Hg2C2S3I4 (P21/c): calculated and measured properties

Volume
- calculated, r²SCAN+rVV10: 29.43 Å³/atom
- experiment: 29.33 Å³/atom (173 K, diffraction)